Calculated properties

Within DD-r²SCANH with spin-orbit coupling, Ag2HgSiSe2S2 (space group C2) is found to have a computed band gap of 1.38 eV.
Within r²SCAN+rVV10, a (0001)-oriented CsNi3Ge3Si surface (space group #166) (no spin) is found to have a surface energy of 0.13 J/m2.
An interstitial He atom in FeNiP6 (space group #12) was studied in r2SCAN, where its binding energy of one added He atom equals -0.23 eV, its volume that one added He atom takes up equals 1.0 Å³ and its change of the cell's net moment with one He atom added equals 0.00 μB.
Within r2SCAN, Y2Pd (space group #140) is found to have a formation energy of -0.56 eV/atom.
Within r²SCAN+rVV10, RbTaNb2O8 (space group #13) is found to have a density of 5.71 g/cm³, an energy above competing phases of 36 meV/atom and a cohesive energy of 6.70 eV/atom.
a (130)-oriented Nd2HfBO2N3 surface (space group #62) was studied in r2SCAN, where its surface energy equals 1.11 J/m2.
Within r2SCAN, LuMn26Co27 (space group #221) is found to have a formation energy of -0.10 eV/atom.
Within r²SCAN+U, Ba2Fe2As4O11 (space group I4/mcm) is found to have a largest atomic moment of 3.72 μB, a magnetisation of 0.00 T and a lead of parallel spins over the best other order of -178 meV per magnetic atom.
Ca3SiO (space group #148) was studied in HSE06, where its formation energy equals -1.18 eV/atom.
The (0001) surface of CaPoO3 (space group R-3) was studied in r2SCAN, where its ionization energy equals 3.37 eV.
Within HSE06, HfGe3O8 (space group #13) is found to have a computed band gap of 4.76 eV.
Within r2SCAN, TiBe2C2 (space group #164) is found to have a formation energy of -0.55 eV/atom.
Within learned potential, on a structure that it relaxed and DFT didn't, the (11-21) surface of Ti2WB6 (space group P6/mmm) (slab: large) is found to have an adsorption energy of Cl by a learned potential, on a structure that it relaxed and DFT didn't of -1.36 eV, an adsorption energy of OH by a learned potential, on a structure that it relaxed and DFT didn't of -1.16 eV and an adsorption energy of Cl less that of OH by a learned potential, on a structure that it relaxed and DFT didn't of -0.20 eV.
Sb2Te3 (space group #14) was studied in r²SCAN+rVV10, where its bulk modulus equals 18 GPa. When Sb2Te3 (R-3m) is measured, the bulk modulus is 30.2 GPa (powder, high-pressure X-ray diffraction).
Within HSE06, CuGaSiTe4 (space group #82) is found to have a computed band gap of 1.56 eV.
Zr4C3O2 (space group R-3m) was studied in r2SCAN, where its density equals 6.37 g/cm³, its energy above competing phases equals 100 meV/atom, its cohesive energy equals 7.51 eV/atom and its states at Fermi level equals 0.09 per eV per atom.